{"compound": "ω-titanium", "method": "PBE+rVV10L", "atomic volume [Å³ per atom]": 16.9, "observed": "Ti (P63/mmc): volume = 17.66 Å³/atom (diffraction)"}
{"compound": "thortveitite-type cadmium pyroarsenate", "space_group": "C2/m", "method": "DFT-PBEsol", "atomic volume [Å³ per atom]": 13.9, "observed": "volume = 13.55 Å³/atom (293 K, diffraction)"}
{"compound": "B2 IrAl", "space_group": "Pm-3m", "method": "PW91", "atomic volume [Å³ per atom]": 13.8}
{"compound": "AgInCr2O8", "space_group": "I-4", "system": "(001) in-plane biaxial strain of +0.8%", "method": "DFT-PBE", "remark": "doubtful", "atomic volume [Å³ per atom]": 12.0}
{"compound": "stannous fluoride", "space_group": "P4_12_12", "system": "initial structure: P41212", "method": "PET-OMat-S (machine-learned potential)", "atomic volume [Å³ per atom]": 19.4, "observed": "SnF2 (P212121): volume = 18.11 Å³/atom (diffraction)"}
{"compound": "Pt2Pd2GeSi3", "space_group": "Pm", "system": "uniaxial strain ε = +1.5% along [001]", "method": "PET-MAD-S 1.6 (machine-learned potential)", "atomic volume [Å³ per atom]": 15.3}
{"compound": "HfSiO4", "space_group": "Cmmm", "system": "-3% biaxial strain in the (001) plane", "method": "optB88-vdW", "atomic volume [Å³ per atom]": 9.8, "observed": "unstrained HfSiO4 (I41/amd): volume = 10.73 Å³/atom (diffraction)"}
{"compound": "silicon carbide", "space_group": "Amm2", "system": "(001) in-plane biaxial strain of +2%", "method": "PET-OMAD-S (machine-learned potential)", "atomic volume [Å³ per atom]": 11.1, "observed": "unstrained SiC (R3m): volume = 10.33 Å³/atom (diffraction)"}